First-principles data

r2SCAN, without spin-orbit coupling, at 300 K predicts that Ruddlesden–Popper Ti3Sr4O10 has a m*_DOS,e of 1.59 m0 and a hole density-of-states effective mass of 4.13 m0.
HSE06+D3 predicts that RbSbB2O6 (Pmn21, orthorhombic) has a mean atomic volume of 13.0 Å^3/atom. In experiments on RbSbB2O6 (Cc), the volume is 12.67 Å³/atom (293 K, diffraction).
r²SCAN gives MgSr2Ge2O7 (P-421m, tetragonal) a ΔEf of -2.61 eV/atom.
HSE predicts that Ag2S (Cmcm, orthorhombic) has a calculated bandgap of 1.69 eV. In the lab, Ag2S (α, P21/c) shows a band gap of 0.9 eV (bulk, approximate value).
r²SCAN gives the (100) surface plane of BaLi2SiSe4 (I-42m, tetragonal) a specific surface energy of 0.43 J/m².
r²SCAN gives the (10-10) surface plane of Ni6Ca2P3 (P-62m, hexagonal) a r2SCAN E_ads(CH4, molecular) of -0.23 eV.
r²SCAN predicts that a neutral C vacancy in Ta3NbC4 (Pm-3m) has a change in total supercell magnetisation on introducing a vacancy of 0.00 μB.
r²SCAN gives Al3Mn (P-6m2, hexagonal) a shear elastic modulus of 64 GPa and an E-modulus of 157 GPa.
r2SCAN+rVV10 gives Hf3Lu4O12 (P-1, triclinic) a shear elastic modulus of 85 GPa and an E-modulus of 221 GPa.
the study of doping limits (r2SCAN, against HSE06's band edges) gives trirutile MgSb2O6 an EC − EF at the n-type doping limit of -1.11 eV and a p-type pinning energy relative to the VBM of 1.17 eV.
HSE predicts that Cu2ZnSiS4 (Pmn21) has a calculated bandgap of 2.67 eV. When it is measured, the band gap is 3.25 eV (orthorhombic, wurtzite-derived).
r2SCAN+U predicts that ZrMnO3 (R-3, rhombohedral) has a calculated minimum direct energy gap of 3.70 eV and a calculated energy gap including spin-orbit interaction of 3.63 eV.